Computed values

| Compound | Space group | Case | Functional | Remark | Result | experiment |
|---|---|---|---|---|---|---|
| GaAl3P2NAs | Pm | - | r2SCAN meta-GGA | - | mean N–neighbor distance (4 nearest neighbors) 2.044 Å; mean P–neighbor distance (4 nearest neighbors) 2.364 Å | - |
| BaSi2 | P6/mmm | -1% biaxial strain in the (11-20) plane | SevenNet-0 (machine-learned potential) | without LO-TO splitting | highest optical phonon frequency at Γ 262 cm-1 | BaSi2 (orthorhombic, Pnma): highest zone-centre phonon 486 cm⁻¹ (film, Raman microscopy) |
| Zr2Co | I4/mmm | - | PET-OMat-S (machine-learned potential) | - | C44 31.37 GPa; νH 0.351; polycrystalline longitudinal elastic wave velocity vl 4.670 km s⁻¹; aggregate shear-wave velocity VS 2.237 km s⁻¹; elastic Debye temperature θD 284.0 K | Zr2Co (I4/mcm): Debye temperature 260 K (polycrystal, calorimetric, T^3 term of low-temperature specific heat at 9 T); Zr2Co (tetragonal CuAl2-type, I4/mcm): transverse speed of sound 1.736 km/s (300 K, ultrasonic sound velocity) |
| IrAu2 | I4/mmm | - | optB88-vdW | - | net magnetization 0.11 μB per atom | - |
| Li2ZnGeTe4 | I-42m | - | PBEsol+U | - | volume per atom 28.7 Å³ per atom | - |
| NbIrRhPt | Pmmm | - | PBEsol+SOC | - | density of states within about 0.2 eV of the Fermi energy 0.616 states/eV per atom; average electron speed at the Fermi level 3.972 10⁵ m/s | - |
| BaAu2GaGe | I-4m2 | - | MS-PBEl | - | density of states within about 0.2 eV of the Fermi energy 0.443 states/eV per atom | - |
| HfTa2W3 | Amm2 | on the lattice of TiTa2W3 | r2SCAN meta-GGA | - | density of states within about 0.2 eV of the Fermi energy 0.811 states/eV per atom; direction-averaged Drude plasma frequency 6.756 eV; orientation-averaged ρλ product 6.897 10⁻¹⁶ Ω m² | - |
| Pb3GeO8 | R-3 | at the lattice parameters of Sn3GeO8 | HSE06 hybrid DFT | - | calculated direct band gap 1.533 eV | - |
| TaNbSi3C5 | P3m1 | at 6 GPa | HISS+SOC | doubtful: the average over energy may be far from the value at the Fermi level itself, and can even change the other way | density of states within about 0.2 eV of the Fermi energy 0.235 states/eV per atom | - |
| BiN | C2/m | - | rev-vdW-DF2 | - | average nearest-neighbor distance at the 3-coordinate Bi site 3.031 Å | - |
| InB4N5 | Imm2 | at 4.5 GPa | DFT-LDA | - | calculated direct band gap 2.161 eV | - |
| In5P2Sb3 | I-4m2 | - | r²SCAN+D3(BJ)-ATM | - | formation enthalpy -0.23 eV atom⁻¹ | - |
| Al3GaP2AsSb | Pmm2 | - | PET-MAD-S 1.6+D3(BJ) (machine-learned potential) | - | volume per atom 22.8 Å³ per atom | - |
| PNSe | I2_12_12_1 | - | r2SCAN meta-GGA | - | volume per atom 19.7 Å³ per atom | - |
| Ca2SnTe3 | Immm | uniaxial strain ε = -2% along [010] | r2SCAN meta-GGA | - | lattice parameter along the a axis 4.529 Å; lattice parameter b 6.257 Å; c-axis lattice parameter 13.64 Å; mass density 4.995 g cm⁻³; mean nearest-neighbour distance 3.129 Å; shortest Sn nearest-neighbour distance 3.129 Å | - |